Computed values

PET-OMAD-S (machine-learned potential) predicts that IrRh2Zn (space group I-4m2) (remark: without LO-TO splitting) has a top zone-centre optical mode of 237 cm⁻¹.
r2SCAN meta-GGA gives a (11-20)-oriented surface of Mg2HgZn2Se5 (space group R3m) (6.2 Å film) a CBM depth below vacuum of 3.77 eV.
DFT (PBEsol) gives a thin film exposing the (110) face of Sc3BC3 (about 12 Å thick (on the ordered crystal's own axes), with Zr for the outermost Sc) a density of states N(E) averaged over approximately E_F ± 0.2 eV of 0.287 states/eV per atom.
DFT-LDA predicts that the point defect Fe_Co (site 1 of 4) in Co3Pd2 (space group P-6m2) (16.7% Fe) has a density of states N(E) averaged over approximately E_F ± 0.4 eV of 1.188 states/eV per atom, a spin polarisation of the electronic states near the Fermi level of -47.41 %, a net magnetic moment of the simulation cell (spin only) of 12.34 μB and a largest local spin magnetic moment μ_spin of 2.601 μB.
r²SCAN+SOC predicts that Ir substituting for Si in FeSi2 (space group P4/mmm) (1 in 16) has a substitutional energy of 0.58 eV.
AM05 predicts that the neutral point defect V_La in CaLaY2Ru (space group P4/mmm) (30-atom cell) has a density of states N(E) averaged over approximately E_F ± 0.4 eV of 0.974 states/eV per atom.
DFT (PBEsol) gives a (11-20)-oriented surface of KBiSeTe (space group R3m) (4.4 Å film) a calculated minimum direct band gap of 1.910 eV.
r²SCAN+D3(BJ) predicts that Se substituting for S in Cu2ZnSiS2Te2 (space group C2) (1 in 8) has a calculated largest energy gap near the Fermi level of 1.110 eV and a calculated HOMO-LUMO energy gap ΔE_HL of 1.110 eV.
r2SCAN meta-GGA gives Pd substituting for Pt in Pt2In3 (space group P-3m1) (1 in 18) a substitutional energy of 0.09 eV.
r2SCAN meta-GGA predicts that the point defect Sn_Ga in D03 Fe3Ga (12.5% Sn) has a unit-cell parameter a of 5.825 angstrom, a mean dopant–neighbour distance over the 8 closest atoms of 2.601 angstrom and a relative variation of the volume per atom of 1.593 %.
DFT-LDA gives Nb substituting for Ta in Ta2W3C5 (space group P-6m2) (25% Nb) a density of states N(E) averaged over approximately E_F ± 0.4 eV of 0.426 states/eV per atom.
HSE06 hybrid DFT gives a (110)-oriented surface of Cd4S3Se (space group Pmn21) (10.9 Å film) a CBM depth below vacuum of 4.05 eV.
PET-OMat-S (machine-learned potential) predicts that the point defect K_Ba in BaCu2O2 (space group I41/amd) (1 in 6) has a substitutional energy of 2.07 eV.
DFT (PBEsol) gives the neutral point defect V_P in β-CeZnPO (32-atom cell, from the pure elements) a defect formation energy of 2.59 eV.
SevenNet-0 (machine-learned potential) gives caesium hexafluorobromate (CsBrF6) (space group R-3) an average volume per atom of 18.8 A^3/atom. Experimentally, it has a volume of 17.48 Å³/atom (diffraction).
DFT-LDA gives the (11-20) surface of AgInSe2 (space group P3m1) (6.4 Å film) (remark: doubtful: it includes the strain energy of another functional's geometry) a surface energy of 0.34 J/m².